DFT results

When Sc$_2$ZnO$_4$ (R3m) (P = 12 GPa) is calculated with r²SCAN (remark: doubtful), the lattice thermal conductivity across the c axis at 300 K is 7.813 W/(m K).

When A-type Y2O3 (P-3m1) (+2.25% uniaxial strain along [1-100]) is calculated with r²SCAN (remark: doubtful: two programs disagree under PBEsol), the lattice thermal conductivity across the c axis at 300 K is 5.579 W/(m K). Measurements on unstrained Y2O3 (Ia-3) find a thermal conductivity of 13.6 W/(m K) (single crystal).

When anatase (TiO$_2$) is calculated with PBEsol (remark: doubtful: two programs disagree under PBEsol), the lattice thermal conductivity across the c axis at 300 K is 11.86 W/(m K) and the lattice thermal conductivity along the c axis at 300 K is 6.272 W/(m K). When TiO2 (I41/amd) is measured, the thermal conductivity is 13.9 W/(m K) (film, 345 nm, in the basal plane, 295 K, beam-offset time-domain thermoreflectance) and the thermal conductivity is 4.3 W/(m K) (film, 345 nm, along c, 295 K, time-domain thermoreflectance).

We ran r²SCAN on GaAl$_2$N$_3$ (P$\bar{3}$m1) (remark: doubtful: two programs disagree under PBEsol) and found that its lattice thermal conductivity across the c axis at 300 K is 23.28 W/(m K).

We ran r²SCAN on MgGeN$_2$ (R$\bar{3}$m) and found that its lattice thermal conductivity across the c axis at 300 K is 23.97 W/(m K) and its lattice thermal conductivity along the c axis at 300 K is 17.51 W/(m K).

When CdHg$_3$Se$_4$ (I$\bar{4}$2m) is calculated with r²SCAN (remark: doubtful), the lattice thermal conductivity across the c axis at 300 K is 0.571 W/(m K).